Computed values

According to DFT-r2SCAN, zinc-blende BP (-3.6% uniaxial strain parallel to [001]) has an average volume per atom of 11 A^3/atom. Measurements on unstrained BP (F-43m) find a volume of 11.68 Å³/atom (diffraction).
According to PET-OMat-S (machine-learned potential), intermetallic BaPtZn2Ga in No. 107 has an average volume per atom of 22 A^3/atom.